cubic perovskite MnKF$_3$ by DFT (PBEsol) => compression modulus 69 GPa; vs observed: bulk modulus = 64 GPa (cubic perovskite, 298 K, Murnaghan equation of state fit, X-ray diffraction under pressure)
Ga$_2$ZnO$_4$ spinel, r2SCAN-optimized structure by B3LYP => calculated E$_g$ 4.73 eV
Pd(IO3)2 (Pbca), on the r2SCAN+rVV10 structure by G0W0@r2SCAN, plus r2SCAN's shift by spin-orbit coupling => calculated E$_g$ 2.75 eV
monoclinic NbF$_5$ (#12) by hybrid DFT (HSE06) (remark: it relaxed far from the starting structure) => mean atomic volume 19.2 Å^3/atom; vs observed: volume = 14.72 Å³/atom (diffraction)
ceria (CeO$_2$) by HSE06+D3 => C$_{33}$ 417 GPa, C$_{44}$ 63.5 GPa, C$_{66}$ 63.5 GPa; vs observed: C44 = 60 GPa (fluorite, single crystal, 298 K)
triclinic Ag$_2$KSbS$_3$ (#2) by PBE0 => calculated E$_g$ 3.38 eV
monazite-type CrSrO$_4$ by vdW-DF3-opt2 => formation energy per atom -2.60 eV per atom; vs observed: formation enthalpy = -1435 kJ/mol, or -2.479 eV/atom (monoclinic)
phenacite (Be$_2$SiO$_4$) by r2SCAN+D3 => shear modulus (isotropic average) 104 GPa, polycrystalline Young's modulus E 265 GPa, Poisson coefficient ν in the isotropic approximation 0.272, C$_{11}$ 338 GPa, C$_{12}$ 144 GPa, C$_{13}$ 92.9 GPa; vs observed: shear modulus = 98.9 GPa (isotropic average of measured elastic constants), C11 = 341.9 GPa, C12 = 148 GPa (phenacite, single crystal, 298 K), C13 = 136 GPa (phenacite, single crystal, 298 K)
tetragonal MnNa$_2$Ge$_2$Se$_6$ (#140) by DFT (PBEsol) => unit-cell parameter a 7.715 angstrom, unit-cell parameter c 18.714 angstrom; vs observed: a = 7.772, c = 19.077 Å (153 K, diffraction)
tetragonal Al$_{14}$Ca$_{12}$O$_{33}$ (#82) by revPBE+D3 (remark: the highest polar mode's) => long-wavelength transverse optical (TO) phonon frequency 910 cm⁻¹
cubic MnFe$_2$Si (#225) by rev-vdW-DF2 => mean atomic volume 10.8 Å^3/atom; vs observed: volume = 10.92 Å³/atom (diffraction)
pyrite FeS2 (Pa-3) by r2SCAN+D3 => net spin moment 0.00 μB/atom
cubic Pd (#225) by hybrid DFT (HSE06) => unit-cell parameter a 3.911 angstrom; vs observed: a = 3.89 Å (fcc)
KV4O10 (Cmcm) by optB86b-vdW => mean atomic volume 13.2 Å^3/atom; vs observed: volume = 13.26 Å³/atom (diffraction)
cubic Laves phase Al$_2$Ca by PET-OMat (a learned potential that was trained on PBE), at its own relaxed structure and not DFT's => formation energy per atom -0.33 eV per atom; vs observed: formation enthalpy = -100 kJ/mol
XA-type CoFe$_2$Si by DFT (r2SCAN) => mean atomic volume 10.8 Å^3/atom